DFT results

With PBEsol, we obtain for MgCuVO₄ (space group Cmcm) an average volume per atom of 10.9 A^3/atom. With WC, we obtain for LaZn₃Ga (space group I4mm) a density of states N(E) averaged over approximately EF ± 0.2 eV of 0.409 states/eV per atom. Calculations on NbRu₃Si₄ (space group R3) with optB88-vdW yield a density of states N(E) averaged over approximately EF ± 0.2 eV of 0.539 states/eV per atom. With OFR2, we obtain for AgGa2Ge (space group P4/mmm) (remark: doubtful: it relaxed to a cell whose proportions differ from the given one's by over 8%) an E_f of 0.20 eV per atom. Experimentally, unstrained GeO2 (P3121) has a volume of 13.54 Å³/atom (298 K, diffraction). With r2SCAN, we obtain for alpha-quartz germanium dioxide (+3% biaxial strain in the (0001) plane) an average volume per atom of 14.2 A^3/atom. With PBEsol, we obtain for Hg₄LaCd (space group P4/mmm) a bulk modulus B of 57 GPa. Calculations on MgV₂O₆ (magnesium metavanadate) (space group C2/m) (-1.6% biaxial strain in the (001) plane) with PBEsol (remark: doubtful: this method may have relaxed the cell to another structure than the given one) yield a lowest optical phonon frequency at Γ (imaginary shown as negative) of 98.81 cm-1 and a mean electronic dielectric constant ε∞ of 4.147. Calculations on SrCaHgP₂ (space group Cmc2₁) with PET-MAD-S 1.6 (machine-learned potential) (remark: without LO-TO splitting) yield a maximum zone-center phonon frequency (no LO-TO splitting) of 276 cm-1. With MS-PBEl, we obtain for Rh₈PdPt (space group P4/m) an average volume per atom of 13.9 A^3/atom. With MACE-MPA-0 (machine-learned potential), we obtain for wurtzite beryllium oxide (+2% uniaxial strain along [11-20]) an E(ε) − E(0) of 2.797 meV/atom and an axial stress under uniaxial loading (tensile positive) of 6.232 GPa. Calculations on Ba2PtAu (space group Amm2) (on the lattice of Ca2PtAu) with PET-OMat-S (machine-learned potential) (remark: without LO-TO splitting) yield a maximum zone-center phonon frequency (no LO-TO splitting) of 168 cm-1. Calculations on TiZr5N6 (space group P4/mmm) with r2SCAN yield a theoretical energy band gap of 0.00 eV.